DFT results

With HSE06, we obtain for a neutral gallium-on-indium antisite defect (GaIn) (site 2 of 5) in trigonal GaIn5P2As4 (P3m1) (36-atom cell) a computed largest energy gap near the Fermi level of 0.438 eV and a computed occupied-unoccupied gap of 0.438 eV.
Calculations on C substituting for N in La3NTe3 (C2/m) (1 in 4) with HSE06 yield a computed largest energy gap near the Fermi level of 0.827 eV, a computed occupied-unoccupied gap of 0.642 eV, a M_tot per cell of 1 Bohr magnetons and a largest local magnetic moment (spin contribution) of 0.294 Bohr magnetons.
With r2SCAN+D3(BJ), we obtain for orthorhombic AlBN2 (Imm2) a computed largest energy gap near the Fermi level of 2.951 eV and a computed occupied-unoccupied gap of 2.951 eV.
As measured, undoped YNbO4 (C2/c) has an optical gap of 4.1 eV (absorbance spectrum). Calculations on Ta substituting for Nb in YNbO4 (P2/c) (1 in 4) with GLLB-SC yield a computed largest energy gap near the Fermi level of 6.005 eV and a computed occupied-unoccupied gap of 6.005 eV.
With DD-RSH-CAM, we obtain for a sulfur atom occupying an oxygen lattice site (SO) in monoclinic SrHOBr (C2/m) (1 in 8) a computed largest energy gap near the Fermi level of 6.861 eV and a computed occupied-unoccupied gap of 6.861 eV.
With HSE06, we obtain for a neutral fluorine interstitial (F_i) in orthorhombic ordered CdS0.25Se0.75 (Pmm2) (32-atom cell) a computed largest energy gap near the Fermi level of 1.662 eV and a computed occupied-unoccupied gap of 0.000 eV.
As measured, undoped Bi2Se3 (rhombohedral, R-3m) has a band gap of 0.3 eV (single crystal). Calculations on a gadolinium atom occupying a bismuth lattice site (GdBi) in rhombohedral Bi2Se3 (1 in 14) with HSE06+D3(BJ) yield a computed largest energy gap near the Fermi level of 1.028 eV, a computed occupied-unoccupied gap of 1.028 eV, a M_tot per cell of 7 Bohr magnetons and a largest local magnetic moment (spin contribution) of 6.882 Bohr magnetons.
With HSE06, we obtain for a fluorine atom occupying an oxygen lattice site (FO) (4-fold site) in triclinic MoNa4N2O2 (P-1) (1 in 8) a computed largest energy gap near the Fermi level of 1.616 eV, a computed occupied-unoccupied gap of 1.616 eV and a M_tot per cell of 1 Bohr magnetons.
Calculations on a neutral Zn interstitial in ZnSi3O7 (Cc) (44-atom cell) with HSE06 yield a computed largest energy gap near the Fermi level of 4.112 eV and a computed occupied-unoccupied gap of 4.112 eV.
With HSE06, we obtain for a neutral sodium-on-lithium antisite defect (NaLi) in monoclinic LiNaH2S2 (C2) (24-atom cell) a computed largest energy gap near the Fermi level of 4.465 eV and a computed occupied-unoccupied gap of 4.465 eV.
With r2SCAN, we obtain for a scandium atom occupying an indium lattice site (ScIn) in tetragonal InAgMg2Te4 (I-42m) (1 in 5) a computed largest energy gap near the Fermi level of 1.795 eV and a computed occupied-unoccupied gap of 1.795 eV.
Calculations on a neutral vacancy on the indium sublattice (VIn) (site 2 of 5) in monoclinic In5N2P3 (Cm) (30-atom cell) with HSE06 yield a computed largest energy gap near the Fermi level of 0.200 eV and a computed occupied-unoccupied gap of 0.000 eV.
Calculations on a bismuth atom occupying a germanium lattice site (BiGe) in orthorhombic ordered Ge0.25Si0.75 (Cmcm) (under +2.4% of biaxial strain in the (010) plane, 1 in 8) with mBJ yield a computed largest energy gap near the Fermi level of 0.655 eV and a computed occupied-unoccupied gap of 0.000 eV.
With HSE06, we obtain for orthorhombic Al6GaP4As3 (Imm2) a computed largest energy gap near the Fermi level of 1.802 eV and a computed occupied-unoccupied gap of 1.802 eV.
Calculations on YScIn2N4 (P2/m) with HSE06 yield a computed largest energy gap near the Fermi level of 2.843 eV and a computed occupied-unoccupied gap of 2.843 eV.
With LDA, we obtain for S substituting for O (site 1 of 3) in Rb2NaMnO4 (P21/m) (1 in 16) (remark: doubtful) a computed largest energy gap near the Fermi level of 1.217 eV.
Calculations on Cu substituting for Mg in MgLa2MnO6 (R-3) (1 in 4) with r2SCAN+rVV10 yield a computed largest energy gap near the Fermi level of 0.818 eV and a computed occupied-unoccupied gap of 0.000 eV.
With HSE06, we obtain for a lutetium atom occupying a zirconium lattice site (LuZr) in orthorhombic ZrCu2Cs2Te4 (C222) (1 in 4) a computed largest energy gap near the Fermi level of 1.978 eV and a computed occupied-unoccupied gap of 0.000 eV.
Calculations on Ag2SnSSe2 (Cm) with HSE06 yield a computed largest energy gap near the Fermi level of 0.850 eV and a computed occupied-unoccupied gap of 0.850 eV.
When TiCu2Rb2S4 (P42/mcm) is measured, the optical gap is 2.19 eV (at an unstated temperature, from optical measurements). Calculations on tetragonal TiCu2Rb2S4 (P42/mcm) with HSE06 yield a computed largest energy gap near the Fermi level of 2.630 eV and a computed occupied-unoccupied gap of 2.630 eV.
In the lab, undoped As2SSe2 (amorphous) shows an optical gap of 1.62 eV (298 K, glass; edge at 15% transmission, 0.178 cm thick (absorption about 8 cm-1), optical transmission). With rVV10, we obtain for a neutral Li interstitial in As2SSe2 (P-1) (50-atom cell) a computed largest energy gap near the Fermi level of 0.211 eV and a computed occupied-unoccupied gap of 0.000 eV.
Measurements on undoped CuWO4 (P-1) find a band gap of 2.3 eV. With HSE06, we obtain for Ta substituting for W in triclinic CuWO4 (P-1) (1 in 4) (remark: not the ground state; doubtful) a computed largest energy gap near the Fermi level of 1.282 eV.
With r2SCAN, we obtain for a germanium atom occupying an aluminum lattice site (GeAl) in cubic AlPtTcTi (F-43m) (12.5% Ge) a computed largest energy gap near the Fermi level of 0.215 eV and a computed occupied-unoccupied gap of 0.000 eV.
With HSE06, we obtain for a neutral tellurium-on-zinc antisite defect (TeZn) in trigonal ZnBeTe2 (P3m1) (36-atom cell) a computed largest energy gap near the Fermi level of 1.229 eV and a computed occupied-unoccupied gap of 1.229 eV.
Calculations on a lead atom occupying an aluminum lattice site (PbAl) (site 2 of 2) in tetragonal Al2SrTe4 (P4/nbm) (1 in 8) with WC yield a computed largest energy gap near the Fermi level of 1.172 eV and a computed occupied-unoccupied gap of 0.000 eV.
When undoped CdGa2O4 (Fd-3m) is measured, the band gap is 3.5 eV (powder, diffuse reflectance). Calculations on N substituting for O (site 1 of 3) in CdGa2O4 (Ama2) (1 in 24) with LDA (remark: doubtful) yield a computed largest energy gap near the Fermi level of 0.395 eV.
Calculations on rhombohedral Al3B2N5 (R3m) with PBE0 yield a computed largest energy gap near the Fermi level of 5.048 eV and a computed occupied-unoccupied gap of 5.048 eV.
With r2SCAN+rVV10+SOC, we obtain for triclinic Zn4Cu8Si4TeSe15 (P1) a computed largest energy gap near the Fermi level of 0.874 eV and a computed occupied-unoccupied gap of 0.874 eV.
Calculations on a manganese atom occupying a germanium lattice site (MnGe) in phenacite-type Ge3N4 (1 in 18) with DSH (remark: doubtful) yield a computed largest energy gap near the Fermi level of 2.261 eV and a computed occupied-unoccupied gap of 2.261 eV.
When undoped BeS (F-43m) is measured, the band gap is 5.5 eV. Calculations on a palladium atom occupying a beryllium lattice site (PdBe) in zincblende BeS (1 in 27) with r2SCAN yield a computed largest energy gap near the Fermi level of 2.156 eV and a computed occupied-unoccupied gap of 0.000 eV.
Calculations on an arsenic atom occupying an antimony lattice site (AsSb) in double perovskite ScCa2SbO6 (1 in 4) with HSE06 yield a computed largest energy gap near the Fermi level of 5.462 eV and a computed occupied-unoccupied gap of 5.462 eV.
Calculations on rhombohedral ZnCdMg2Te4 (R3m) with ωB97X yield a computed largest energy gap near the Fermi level of 6.281 eV and a computed occupied-unoccupied gap of 6.281 eV.